Computed values

We ran PET-OMAD-S (machine-learned potential) on Pb2SnS3 (P-3m1) (remark: without LO-TO splitting) and found that its highest zone-center phonon is 218 cm⁻¹.
When tetragonal copper indium ditelluride (I-42d) (under an applied pressure of 1.5 GPa) is calculated with PET-OMAD-S (machine-learned potential) (remark: without LO-TO splitting), the highest zone-center phonon is 196 cm⁻¹.
When γ-copper monobromide (F-43m) (under an applied pressure of 0.5 GPa) is calculated with PBEsol (remark: without LO-TO splitting), the highest zone-center phonon is 149 cm⁻¹. Experiment gives CuBr (F-43m) at ambient pressure a highest zone-centre phonon of 135 cm⁻¹ (77 K, inelastic neutron scattering).
We ran PBEsol on anatase TiO2 (I41/amd) (remark: without LO-TO splitting) and found that its highest zone-center phonon is 622 cm⁻¹. When it is measured, the highest zone-centre phonon is 639 cm⁻¹ (anatase, powder, Raman).
When rhombohedral RbO3I (R3m) is calculated with PBEsol (remark: without LO-TO splitting), the highest zone-center phonon is 703 cm⁻¹.
We ran PET-OMAD-S (machine-learned potential) on tetragonal SrAg2Si2 (I4/mmm) (remark: without LO-TO splitting) and found that its highest zone-center phonon is 411 cm⁻¹.
When cubic LaIr2 (Fd-3m) is calculated with PET-OMAD-S (machine-learned potential) (remark: without LO-TO splitting), the highest zone-center phonon is 183 cm⁻¹.
We ran PBEsol on cubic Li2CuSb (F-43m) ([111] axis strained uniaxially by -2%) (remark: without LO-TO splitting) and found that its highest zone-center phonon is 391 cm⁻¹.